Q: What does DFT-r2SCAN give for TiNbCN in R3m, No. 160?
A: The mean atomic volume is 10.4 A^3/atom.

Task: estimate the DFT-PBE result for Ca4SO3 in Pm-3m, No. 221.
Answer: mean atomic volume 16.8 A^3/atom

Experimentally, unstrained BaO2 (I4/mmm) has a volume of 16.33 Å³/atom (diffraction).
Task: estimate the SevenNet-0 (machine-learned potential) result for tetragonal BaO2 in I4/mmm, No. 139 (+1.2% biaxial strain in the (001) plane).
Answer: mean atomic volume 17.7 A^3/atom

When unstrained PtSn (P63/mmc) is measured, the volume is 19.81 Å³/atom (diffraction).
Task: estimate the CHGNet 0.3.0 (machine-learned potential) result for NiAs-type PtSn in P63/mmc (-2.4% biaxial strain in the (0001) plane) (remark: doubtful: it relaxed to a cell whose proportions differ from the given one's by over 8%).
Answer: mean atomic volume 20.4 A^3/atom

Q: What does DFT-PBEsol give for YAlN2 in P3m1, No. 156?
A: The mean atomic volume is 14.1 A^3/atom.

Q: What does PET-OMat-S (machine-learned potential) give for Nb2ZrCN2 in P3m1, No. 156?
A: The mean atomic volume is 11.6 A^3/atom.

When unstrained KTaO3 (Pm-3m) is measured, the volume is 12.69 Å³/atom (298 K, diffraction).
Task: estimate the DFT-PBEsol result for perovskite KTaO3 (-2.4% biaxial strain in the (001) plane).
Answer: mean atomic volume 12.2 A^3/atom

In experiments on unstrained MgBe2N2 (P-3m1), the volume is 7.70 Å³/atom (diffraction).
Task: estimate the PET-MAD-S 1.6 (machine-learned potential) result for MgBe2N2 in P-3m1 (+0.5% uniaxial strain along [0001]).
Answer: mean atomic volume 7.6 A^3/atom

Q: What does PET-MAD-S 1.6+D3(BJ) (machine-learned potential) give for Cs3Bi in Fm-3m, No. 225?
A: The mean atomic volume is 48.8 A^3/atom.

Q: What does DFT-PBEsol give for Cu2ZnGeTe4 in I-42m, No. 121?
A: The mean atomic volume is 26.6 A^3/atom.

Experimentally, ZnS (4-layer polytype, P63mc) has a volume of 19.81 Å³/atom (diffraction).
Task: estimate the DFT-PBE result for rock salt ZnS.
Answer: mean atomic volume 16.5 A^3/atom

Task: estimate the DFT-r2SCAN result for Hf2CP in R3m.
Answer: mean atomic volume 19.4 A^3/atom

Q: What does PET-OMat-S (machine-learned potential) give for Ta2Mo3 in R-3m, No. 166?
A: The mean atomic volume is 16.7 A^3/atom.

When BPO4 (I-4) is measured, the volume is 10.38 Å³/atom (diffraction).
Task: estimate the DFT-PBEsol result for cristobalite-type BPO4.
Answer: mean atomic volume 10.7 A^3/atom

In experiments on LiGaO2 (Pna21), the volume is 10.75 Å³/atom (diffraction).
Task: estimate the PET-MAD-S 1.6 (machine-learned potential) result for alpha-LiGaO2 in R-3m, No. 166.
Answer: mean atomic volume 8.8 A^3/atom

Task: estimate the EAM (force field) result for β-CoAl (at 3 GPa).
Answer: mean atomic volume 10.7 A^3/atom